With r²SCAN+D3(BJ), we obtain for trigonal MgZn3S4 (space group P3m1) (+0.75% biaxial strain in the (0001) plane) a volume per atom of 20.2 Å³ per atom.
With PET-OMat-S (machine-learned potential), we obtain for MgCd5S6 (space group Cm) a volume per atom of 25.6 Å³ per atom.
With PET-OMat-S (machine-learned potential), we obtain for monoclinic Ni4SiHf3 (space group Pm) a volume per atom of 15.0 Å³ per atom.
With GGA-PBE, we obtain for B2NP (space group R3m) a volume per atom of 8.9 Å³ per atom.
With DFT-LDA, we obtain for rhombohedral Pb5Sn2S5Se2 (space group R3m) (-1.5% biaxial strain in the (10-10) plane) a volume per atom of 24.4 Å³ per atom.
With CHGNet 0.3.0+D3(BJ) (machine-learned potential), we obtain for WSSe (space group P-3m1) (+0.75% uniaxial strain along [11-20]) a volume per atom of 18.8 Å³ per atom.
With SevenNet-l3i5 (machine-learned potential), we obtain for crednerite CuMnO2 (+0.75% uniaxial strain along [010]) a volume per atom of 12.2 Å³ per atom. Measurements on unstrained CuMnO2 (C2/m) find a volume of 11.38 Å³/atom (diffraction).
With GGA-PBE, we obtain for orthorhombic InS (space group Pnnm) (at 1 GPa) a volume per atom of 23.9 Å³ per atom. Measurements on InS (Pnnm) at ambient pressure find a volume of 23.29 Å³/atom (diffraction).
With GGA-PBE, we obtain for orthorhombic Ge2BiSb3Te8 (space group C222) a volume per atom of 32.8 Å³ per atom.
Calculations on tetragonal Sr2TiRuO6 (space group I4/m) (-0.5% biaxial strain in the (100) plane) with MACE-MPA-0 (machine-learned potential) yield a volume per atom of 12.4 Å³ per atom.
Calculations on tetragonal Ca2TiMnO6 (space group P4/mmm) with RPBE (remark: not the ground state) yield a volume per atom of 11.5 Å³ per atom.
Calculations on tetragonal BaCaTi2O6 (space group P4/mmm) (-0.8% biaxial strain in the (110) plane) with GGA-PBE yield a volume per atom of 12.2 Å³ per atom.